compound	space group	system	observed	method	remark	result
rhombohedral sulphur	R-3, #148	at 0.5 GPa	-	HSE06+D3	-	change in volume -6.591 %
Zn2CdO3	P3m1, #156	-	-	r2SCAN	-	theoretical smallest direct gap 0.457 eV
gray arsenic	R-3m, #166	-1.2% biaxial strain in the (0001) plane	unstrained As (R-3m): volume 21.33 Å³/atom (78 K, diffraction)	rev-vdW-DF2	-	volume 22 Å³ per atom
ordered Ga0.5Al0.5P0.625As0.375	Pmm2, #25	-	-	PET-OMat-S (machine-learned potential)	-	volume 22 Å³ per atom
AgSbH6	P4/mmm, #123	P4/mmm order with 33% unlike pairs	-	r2SCAN	-	density 3.732 g/cm³; mean distance to the nearest neighbour 1.848 Å
Ru3Ge	Fm-3m, #225	-	-	r2SCAN+rVV10	doubtful: it includes the strain energy of another functional's geometry	formation energy 0.1 eV per atom
WCu2MgN4	I-42m, #121	+1.5% uniaxial strain along [100]	-	r2SCAN	-	volume 12 Å³ per atom
FeRb2F5	P4/mmm, #123	-	FeRb2F5 (Pnma): ordered moment 3.4 μB (for Fe, extrapolated to low temperature, non-collinear, neutron diffraction)	LDA	-	largest spin moment on one atom 4.025 μB
Lu2Sr3O5Te	P4/mmm, #123	-	-	SevenNet-l3i5 (machine-learned potential)	-	shear modulus (Hill average) 31.56 GPa; Young's modulus (Hill average) 83.50 GPa; elastic constant C11 147.4 GPa; elastic constant C12 95.24 GPa; elastic constant C13 42.87 GPa; elastic constant C33 93.90 GPa
C10H6B2F4N4	C2/m, #12	-	-	rVV10	-	lowest optical phonon at the zone centre (negative if imaginary) 58.81 cm⁻¹
MgCa2Si2Se7	P-42_1m, #113	-	-	PBEsol	-	median energy of the optical transitions 5.276 eV
PtNi5Co4	Amm2, #38	+3.6% shear strain between [100] and [001]	-	r2SCAN	-	magnetic moment 1.1 μB per atom
Cr2GaC MAX phase	P63/mmc	-	-	PBEsol	-	reflectance at 589 nm 49.54 %; refractive index at 589 nm 4.029; extinction coefficient at 589 nm 2.578; refractive index at 193 nm 1.587; extinction coefficient at 193 nm 3.260
W3S2Se2Te2	P3m1, #156	at 1.5 GPa	-	evGW@r2SCAN	-	theoretical band gap 1.0 eV
Ga3CuLa	I4mm, #107	-	-	LDA	-	density of states within about 0.2 eV of the Fermi level 0.332 states/eV per atom
Sc5Ge3	P63/mcm	+3% biaxial strain in the (0001) plane	-	r2SCAN	-	volume 21 Å³ per atom
Pd3Ni3V2	Fmmm, #69	-	-	r2SCAN	-	bulk modulus 192 GPa
AlRu3Ti4	Pmmm, #47	-	-	TPSS	-	density of states within about 0.2 eV of the Fermi level 0.474 states/eV per atom
alpha-MoO3	Pnma	-	volume 12.68 Å³/atom (diffraction)	rev-vdW-DF2	-	volume 13 Å³ per atom
NiCaSi2	P6_3/mmc, #194	+2% uniaxial strain along [0001]	-	HSE06	-	theoretical band gap 0.0 eV
TlFeSe2	C2/m	-3% uniaxial strain along [010], other dimensions held	-	PBEsol	not the ground state; doubtful	density of states within about 0.2 eV of the Fermi level 0.631 states/eV per atom; energy relative to the unstrained cell 8.010 meV/atom; uniaxial stress, positive in tension -3.811 GPa
AlRhMnNb	F-43m, #216	-	-	MACE-MPA-0 (machine-learned potential)	without LO-TO splitting	highest zone-center phonon 295 cm⁻¹
InPd3Ag3Sb	Imm2, #44	+2.4% biaxial strain in the (010) plane, other dimensions held	-	PET-OMat-S (machine-learned potential)	-	energy relative to the unstrained cell 13.02 meV/atom; mean in-plane stress, positive in tension 4.495 GPa
InAuCu	Imma, #74	-	-	r2SCAN	-	formation energy -0.1 eV per atom
LaFBr2	R3m, #160	-	-	r2SCAN+D3(BJ)	-	theoretical band gap 4.1 eV
HfTaSnS6	Cm	-	-	r2SCAN+rVV10	-	lattice constant a 18.99 Å; lattice constant b 3.547 Å; lattice constant c 5.857 Å; density 5.644 g/cm³; mean distance to the nearest neighbour 2.496 Å; β of the conventional cell 90.57 °
InAl3N2P2	P3m1	-	-	HSE06	-	theoretical smallest direct gap 0.406 eV
ordered Mg0.5Cd0.25Hg0.25Te	I-4, #82	-1.5% biaxial strain in the (001) plane	-	HSE06	-	theoretical smallest direct gap 1.928 eV; hole mass (harmonic mean over directions) 0.314 m_e; energy relative to the unstrained cell 2.069 meV/atom; mean in-plane stress, positive in tension -0.626 GPa
Co7Rh	P-6m2, #187	-1.2% biaxial strain in the (11-20) plane	-	HSE06	-	density of states within about 0.2 eV of the Fermi level 0.257 states/eV per atom; spin polarisation near the Fermi level -31.34 %; largest spin moment on one atom 2.132 μB
AlNi4Y2Si3	P-4m2, #115	-	-	r2SCAN-L	-	volume 15 Å³ per atom
ordered Zn0.5Cd0.5GePAs	C2, #5	+1.5% shear strain between [010] and [100]	-	PBEsol	-	hole mass (harmonic mean over directions) 0.095 m_e; energy relative to the unstrained cell 0.798 meV/atom; shear stress 0.765 GPa
HfAg2SeO6	Fm-3m, #225	-	-	r2SCAN	doubtful: two programs disagree under PBEsol	formation energy -1.4 eV per atom